First-principles data

GGA-PBEsol gives Ba₂HfGeO₆ (space group P4/mmm, no. 123) a mean atomic volume of 13.2 A^3/atom.
r²SCAN predicts that V₂TiSi₂C₅ (space group P3m1, no. 156) (+0.5% biaxial strain parallel to (0001)) has a mean atomic volume of 11.4 A^3/atom.
LDA predicts that kesterite copper zinc germanium sulfide (space group I4̄, no. 82) (ε_[110] = -1%, uniaxial) has a mean atomic volume of 17.6 A^3/atom.
MACE-MPA-0+D3(BJ) (machine-learned potential) predicts that lutetium arsenate (space group I4₁/amd, no. 141) has a mean atomic volume of 12.7 A^3/atom. Measurements on it find a volume of 12.53 Å³/atom (diffraction).
PET-OMat-S (machine-learned potential) gives La₅As₄Sb (space group I4/mmm, no. 139) (-0.75% biaxial strain parallel to (001)) a mean atomic volume of 30.4 A^3/atom.
r²SCAN predicts that Ag2CdGeTe4 (space group I-42m) (-1.5% uniaxial strain along [100]) has a mean atomic volume of 32.1 A^3/atom.
r²SCAN gives NbFeAs (niobium iron arsenide) (space group P6̄2m, no. 189) (remark: not the ground state; doubtful: it relaxed to a cell whose proportions differ from the given one's by over 8%) a mean atomic volume of 14.5 A^3/atom.
r²SCAN predicts that Au₃TaSe₄ (gold tantalum selenide) (space group Imm2, no. 44) has a mean atomic volume of 29.3 A^3/atom.
WC gives Re₃Si (rhenium silicide) (space group Pm3̄n, no. 223) a mean atomic volume of 14.2 A^3/atom.
mBEEF predicts that anatase TiO2 (space group I41/amd) has a mean atomic volume of 11.4 A^3/atom. Measurements on it find a volume of 11.17 Å³/atom (diffraction).
MACE-MPA-0 (machine-learned potential) predicts that FeIr3 (space group Pm-3m) (+1.5% biaxial strain in the (111) plane) has a mean atomic volume of 14.3 A^3/atom.
GGA-PBEsol gives Ti2Co4GaAl (space group P4/mmm) (P4/mmm order with 33% unlike pairs) a mean atomic volume of 12.0 A^3/atom.
PET-OMat-S (machine-learned potential) gives niobium monosulfide (space group P6̄m2, no. 187) (ε_[11̄00] = -0.75%, uniaxial) a mean atomic volume of 15.8 A^3/atom. Experiment gives unstrained NbS (P-6m2) a volume of 15.55 Å³/atom (diffraction).
r²SCAN gives PbGe₃SSe₃ (space group Cm, no. 8) a mean atomic volume of 24.8 A^3/atom.
MS1 predicts that Ca3Hg3As2Sb (space group P-62m) has a mean atomic volume of 25.4 A^3/atom.
PET-OMat-S (machine-learned potential) gives Sr₂CoO₂ClI (space group I4mm, no. 107) a mean atomic volume of 21.6 A^3/atom.